First-principles data

ZrSnPtS6 (P3m1) / rev-vdW-DF2 / V/N 21.2 Å³/atom
ordered Hf0.2Ti0.8C (R-3m), uniaxial strain ∥ [11-20]: +3% / optB88-vdW / electronic DOS in a window of about ±0.2 eV centered on the Fermi energy 0.155 states/eV per atom
C2N2Se4 (P21/c) / rVV10 (remark: without LO-TO splitting) / top zone-centre optical mode 2106 1/cm
Bi2MnBa3O9 (P-3m1) / DFT-r2SCAN / V/N 14.8 Å³/atom
BiSnAg2Au2 (Cmcm) / PET-OMat-S (machine-learned potential) / Voigt–Reuss–Hill shear modulus 16.90 GPa / isotropic Young's modulus in the Voigt–Reuss–Hill (VRH) scheme 47.27 GPa / polycrystalline Poisson's ratio ν (Hill average) 0.398 / polycrystalline longitudinal sound velocity 2.909 km/s / polycrystalline shear wave velocity 1.196 km/s / Debye temperature (elastic) 143.9 K
PbZrO3 (Pbam), +3% biaxial strain in the (001) plane, other dimensions held / DFT-PBEsol / calculated energy band gap 2.75 eV
Ni5Rh3 (Cmmm) / MACE-MPA-0 (machine-learned potential) (remark: without LO-TO splitting) / top zone-centre optical mode 230 1/cm
SnCu2SiBr12 (P-1) / DFT-r2SCAN / ρ_calc 4.160 g/cm³ / mean NN distance 2.413 Å / lattice constant a 7.424 Å / lattice parameter b 7.647 Å / lattice constant c 9.479 Å / mean first-shell distance ⟨R⟩ for the Br site 2.590 Å
Bi2AlSe4 (R-3m) / rVV10 / frequency of the lowest Γ-point optical mode (negative values denote imaginary frequencies) 19.00 1/cm
AlAu6Pd (I4/mmm) / DFT-PBEsol / stiffness matrix element C33 198.1 GPa / stiffness matrix element C44 42.41 GPa / polycrystalline Poisson's ratio ν (Hill average) 0.406 / polycrystalline longitudinal sound velocity 3.616 km/s / polycrystalline shear wave velocity 1.441 km/s / Debye temperature (elastic) 191.5 K
Sc4Mn2Fe2Si3Ge (Pm), +3% biaxial strain in the (010) plane / DFT-PBEsol / V/N 15.1 Å³/atom
Co4WTi5 (P4/mmm), under an applied pressure of 5 GPa / BLYP / electronic DOS in a window of about ±0.2 eV centered on the Fermi energy 1.035 states/eV per atom
LiNCO (R-3) / r²SCAN+D3(BJ) / V/N 12.6 Å³/atom
InAlSb2 (P63mc) / r²SCAN+D3(BJ) / V/N 29.5 Å³/atom
C8H7SbTe2 (P21), (001) biaxial strain, ε∥ = -1.5%, ε⊥ = 0 / rVV10 / strain energy per atom 1.105 meV/atom / mean biaxial stress (tension positive) -0.871 GPa
H-type La2Si2O7, uniaxial strain ∥ [010]: -1.5% / DFT-r2SCAN (remark: without LO-TO splitting) / top zone-centre optical mode 1035 1/cm
FePt3 (I4/mmm), -0.75% biaxial strain in the (001) plane / EAM (force field) / V/N 13.8 Å³/atom [measured: unstrained FePt3 (Pm-3m): volume = 14.42 Å³/atom (diffraction)]
Sc4AuAg2Al (R-3m) / DFT-PBEsol / bulk elastic modulus 95 GPa
C10H6S2 (P-1) / GW (G₀W₀@r²SCAN) / calculated energy band gap 4.55 eV
Sn2Ge2SeTe3 (Pm), -1.6% uniaxial strain along [010] / rev-vdW-DF2 / strain energy per atom 0.969 meV/atom / σ (uniaxial, tension positive) -0.666 GPa
Pb3HgSe2Te2 (Amm2) / mBJ / conduction-band effective mass 0.26 m_e
C5H3I2N (Fmm2) / DD-PBE0 / calculated energy band gap 4.92 eV
Zn4SnSe5 (I4/mmm) / DFT-HSE06 / calculated energy band gap 0.00 eV
PdRhAs (P4/nmm) / DFT-PBEsol / V/N 15.2 Å³/atom
Al2CoIr (P4/mmm), (001) in-plane biaxial strain of +2% / DFT-HSE06 / electronic DOS in a window of about ±0.2 eV centered on the Fermi energy 0.186 states/eV per atom / spin polarization ratio near the Fermi energy 1.50 % / maximum local spin moment 0.996 Bohr magnetons
Pt2ZrSe3Te3 (P3m1) / HSE06+D3(BJ) / electronic DOS in a window of about ±0.2 eV centered on the Fermi energy 0.158 states/eV per atom
face-centered cubic Au, uniaxial strain ∥ [110]: -2.4% / DFT-r2SCAN / electronic DOS in a window of about ±0.2 eV centered on the Fermi energy 0.269 states/eV per atom / Fermi-surface average of vF 14.36 10⁵ m/s
AlZr3C (Pm-3m), (001) biaxial strain, ε∥ = +1%, ε⊥ = 0 / DFT-r2SCAN / electronic DOS in a window of about ±0.2 eV centered on the Fermi energy 0.439 states/eV per atom / strain energy per atom 4.010 meV/atom / mean biaxial stress (tension positive) 3.393 GPa
Li2InNaRb4Te4 (I-42m) / DFT-PBEsol / V/N 35.4 Å³/atom
C2H6O6 (P21/c), under an applied pressure of 1.5 GPa / rVV10 / V/N 7.8 Å³/atom [measured: C2H6O6 (P21/c) at ambient pressure: volume = 8.73 Å³/atom (100 K, diffraction)]
Nb3ReS8 (P-6m2) / rev-vdW-DF2 / ΔHf -1.02 eV/atom
C2H6Zn (P21/c), under an applied pressure of 2 GPa / r²SCAN+D3(BJ) / V/N 8.1 Å³/atom